First-principles data

BiLiO3 [Pnna] by HSE06 -> calculated Eg 2.28 eV [lab value: BiLiO3 (Pccn): optical gap = 1.7 eV (diffuse reflectance)]
Zr3Ba3O6N2 [C2/m] by HSE06 -> calculated Eg 3.32 eV
CoF3 [C2/c] by HSE06 -> calculated Eg 4.11 eV
Li9NSe3 [Pm-3m] by HSE06 -> calculated Eg 3.19 eV
Nb3Si2 [P4/mbm] by r²SCAN -> calculated Eg 0.00 eV
BeLiPO4 [Pna21] by GW (G0W0@r²SCAN) -> calculated Eg 9.93 eV
beta-CuI [P-3m1] by HSE06 -> calculated Eg 2.95 eV [lab value: CuI (γ, zincblende, F-43m): band gap = 3.12 eV (0 K, direct)]
HgCdSe2 [P-4m2] by r²SCAN+rVV10 -> calculated Eg 0.14 eV
VReRuGe [F-43m] by r²SCAN -> calculated Eg 0.00 eV
Tl2Hf3Se4Br6 [P-3] by HSE06 -> calculated Eg 1.19 eV
AuHgSF [P21/c] by r²SCAN+D4 -> calculated Eg 1.52 eV
Ca3AsCl3 [Pm-3m] by GW (G0W0@HSE06) -> calculated Eg 4.10 eV
Co4ZnO5 [I-4m2] by HSE06 -> calculated Eg 2.17 eV
ZrSeS2 [P21/m] by HSE06 -> calculated Eg 1.72 eV
Ca2Cu(AsO4)2·2H2O [P21/c] by HSE06 -> calculated Eg 4.44 eV
PbSb2O6 [P-31m] by r²SCANh -> calculated Eg 3.40 eV [lab value: band gap = 3.54 eV (powder, UV-vis diffuse reflectance)]